First-principles data

With r²SCAN, we obtain for tungsten nickel antimonide (WNi<sub>8</sub>Sb) [R-3m] a G of 81 GPa and an E-modulus of 215 GPa.
With r²SCAN, we obtain for calcium osmium oxide (Ca<sub>15</sub>OsO<sub>16</sub>) [Cmcm] a G of 80 GPa and an E-modulus of 198 GPa.
With r²SCAN, we obtain for CoRuAlSi [P21] a largest local moment of 0.85 μB, a magnetization of 0.00 T, a magnitude of the spin polarization at the Fermi level of 0.00 % and an E(lowest non-FM order) − E(FM) of -13 meV per magnetic atom.
Calculations on the Y-Mn-Ir compound Y<sub>2</sub>MnIr<sub>2</sub> [Immm] with r²SCAN yield a formation energy per atom of -0.79 eV per atom.
Calculations on Rb3Mg2BrCl6 [P4/mmm] with r2SCAN+rVV10 yield a mean atomic volume of 27.6 Å³ per atom.
Calculations on SnGe7 [P-43m] with HSE06 yield a computed band gap E<sub>g</sub> of 0.21 eV. In experiments on SnGe7 (alloy, Fd-3m), the band gap is 0.46 eV (film, 295 K, photoluminescence peak).
Calculations on zinc scandium nitride (Zn<sub>3</sub>ScN<sub>3</sub>) [P6<sub>3</sub>/mmc] with r²SCAN yield a G of 92 GPa and an E-modulus of 233 GPa.
Calculations on Sc2Mo6O21 [R-3] with r²SCAN yield a formation energy per atom of -2.36 eV per atom.
Calculations on MoCr<sub>3</sub>C<sub>2</sub>N<sub>2</sub> [Fmm2] with r²SCAN yield a G of 243 GPa and an E-modulus of 577 GPa.
With r²SCAN, we obtain for the (010) surface plane of protactinium uranium hafnium phosphide (Pa<sub>2</sub>U<sub>2</sub>Hf<sub>5</sub>P<sub>10</sub>) [P-1] a specific surface energy of 1.29 J m-2.
With r2SCAN+rVV10, we obtain for Cd31RhTe24Se8 [Cmm2] a magnetic moment per atom of 0.00 μB/atom.
Calculations on the (10-1) surface plane of HgIn<sub>4</sub>Te<sub>2</sub>Se [P2/m] with r²SCAN yield a r2SCAN molecular adsorption energy of H<sub>2</sub>O of -0.48 eV.
Calculations on ZnInGa2As3Te [Pmn21] with r2SCAN+rVV10 yield a ρ of 5.54 g/cm3, an E<sub>hull</sub> (compound itself excluded from the hull) of 26 meV atom⁻¹ and an atomization energy per atom of 3.18 eV per atom.
With the Bethe-Salpeter equation (on r2SCAN's bands), we obtain for Ba23AgW7TcO48 [F-43m] a BSE-calculated electron–hole binding energy of the lowest-lying spin-singlet exciton of 0.625 eV and a ΔE<sub>ST</sub> of 461.3 meV.
With r²SCAN, we obtain for BaPbAl4O2(BO3)4 [P-1] a G of 27 GPa and an E-modulus of 70 GPa.
With r²SCAN, we obtain for hafnium titanate [C2/c] a G of 97 GPa and an E-modulus of 255 GPa.
With r²SCAN, we obtain for bismuth cadmium sulfide (Bi<sub>2</sub>CdS<sub>4</sub>) [C2/m] a clamped-ion permittivity ε<sub>∞</sub> computed with the r2SCAN functional of 10.23.
Calculations on CsSc<sub>4</sub>Ir<sub>12</sub>Zn<sub>2</sub>Sn<sub>2</sub> [I4/mmm] with r²SCAN yield a compression modulus of 90 GPa.
With r²SCAN, we obtain for KLaCo<sub>4</sub>Ge<sub>2</sub>As<sub>2</sub> [P4/mmm] a mean atomic volume of 18.9 Å³ per atom.
Calculations on a neutral Zn vacancy in Pd12ZnSb3 [P4/mmm] with r²SCAN yield a change in net magnetic moment per vacancy of 0.00 μB.
Calculations on LiScSiO<sub>4</sub> [Pnma] with HSE06 yield a formation energy per atom of -3.12 eV per atom.
With r²SCAN, we obtain for indium titanium nitride (InTi<sub>3</sub>N<sub>2</sub>) [P6<sub>3</sub>/mmc] a mean atomic volume of 12.7 Å³ per atom.
Calculations on TlV3O6 [P21/m] with r²SCAN yield a formation energy per atom of -2.32 eV per atom.
Calculations on Hf2O3Te [Pcca] with r2SCAN+rVV10 yield a formation energy per atom of -3.08 eV per atom.